DFT results

According to r2SCAN+rVV10, Hf2CuBi2 (No. 139) has a formation energy from the elements of -0.11 eV/atom.

According to r2SCAN+rVV10, CsGaTe2 (No. 15) has a formation energy from the elements of -0.90 eV/atom.

According to r2SCAN+rVV10, In2V3Cl8 (No. 12) has a site magnetic moment (max.) of 2.43 μ_B, a saturation magnetisation μ_0M_s of 0.00 T and an energy of the lowest non-ferromagnetic order relative to the ferromagnetic state of -29 meV per magnetic atom.

At the r2SCAN+U level, Ba2NiIrO6 (No. 187) shows a magnetic moment of 0.00 μ_B/atom.

At the r²SCAN level, Sc4AsSe4 (No. 87) shows a V/N of 22.5 A^3/atom.

According to HSEsol, La2ZnNiO6 (P21/c) has a formation energy from the elements of -2.46 eV/atom.

At the r2SCAN+rVV10 level, CsLi2AlAs2 (No. 72) shows a bulk modulus of 29 GPa.

At the r2SCAN+rVV10 level, KBa2SbS5 (I4/mcm) shows a V/N of 29.0 A^3/atom.

At the r2SCAN+rVV10 level, a (10-2)-oriented surface of Ge2WO2F6 (No. 7) shows a surface energy σ of 0.14 J/m2.

According to r2SCAN+rVV10, Ga4SbAs3 (No. 156) has a density of 5.42 g/cm³, a formation energy ΔE_cp relative to the most competing phases of 43 meV/atom and an atomisation energy per atom of 3.35 eV/atom.

According to r²SCAN, Ta3Pd2S6 (No. 194) has a bulk modulus of 107 GPa.

According to r²SCAN, Ba4ZnO5 (Imm2) has a magnetic moment of 0.00 μ_B/atom.

According to r2SCAN+U, AgMo3O10 (No. 52) (remark: the magnetic order is undecided) has a magnetic moment of 0.07 μ_B/atom.

According to HSE06, InGaN2 (No. 115) has a computed electronic band gap of 1.37 eV. Experimentally, In0.5Ga0.5N (alloy, wurtzite, P63mc) has a band gap of 1.75 eV (film, 295 K, optical absorption).

At the r²SCAN level, the (310) surface of Pt3GaGe5 (Pmn21) shows a work function φ of 4.59 eV.

At the r²SCAN level, W8HSe16 (P-6m2) shows a magnetic moment of 0.00 μ_B/atom.

According to r²SCAN, CaAlSi (No. 109) has a formation energy from the elements of -0.43 eV/atom.

At the HSE06 level, Rb2K4SeS2 (No. 164) shows a computed minimum vertical gap between the valence and conduction bands of 3.05 eV, a computed fundamental gap including spin–orbit effects of 2.93 eV, a density of 2.34 g/cm³ and a formation energy ΔE_cp relative to the most competing phases of 8 meV/atom.

According to r²SCAN, Ba2WMoO8 (No. 82) has a formation energy from the elements of -2.82 eV/atom.

According to r²SCAN, Zr4Co7Sn4 (R3m) has a bulk modulus of 141 GPa.

According to r2SCAN+rVV10, RbSc4B6O2 (No. 166) has a shear modulus of 130 GPa and a Young's modulus of 307 GPa.

At the r²SCAN level, Ca2DyTaO6 (No. 7) (remark: without LO-TO splitting) shows a highest optical phonon frequency at Γ of 760 cm⁻¹.

According to r²SCAN, PrLuO3 perovskite has a V/N of 14.5 A^3/atom.

At the HSE06 level, LiMgNiZn3 (No. 156) shows a V/N of 14.1 A^3/atom.